Crystal & Space group & Case & Functional & Computed band gap [eV] & experimental value \\
\hline
BaYMn$_4$P$_4$ & P4/mmm, No. 123 & at p = 1.5 GPa & HSE06 & 0.00 & - \\
ZnHgSb & P6$_3$mc, No. 186 & - & HSE06 & 0.00 & - \\
LiFe$_2$B$_2$ & I4/mmm, No. 139 & in the unit cell of MgFe$_2$B$_2$ & HISS & 0.00 & - \\
In$_2$GaAlP$_4$ & P3m1, No. 156 & - & GW (G0W0@PBE) & 1.57 & Al0.25Ga0.25In0.5P (alloy, F-43m): band gap = 2.25 eV (disordered alloy, at direct-indirect crossover composition) \\
Li$_2$YAsO$_4$ & P2/m, No. 10 & - & LDA & 1.53 & - \\
hexagonal Al$_4$SiC$_4$ & - & +1% uniaxial strain parallel to [0001] & WC & 1.01 & unstrained Al4SiC4 (hexagonal wurtzite-type Al4SiC4, P63mc): band gap = 2.5 eV (phase modulated spectroscopic ellipsometry) \\
CdZn$_3$Se$_3$Te & R3m, No. 160 & - & HSE06 & 1.78 & - \\
B$_2$PN & P$\bar{6}$m2, No. 187 & ordered, space group Pmm2, 0% unlike pairs & r2SCAN+rVV10 & 0.52 & - \\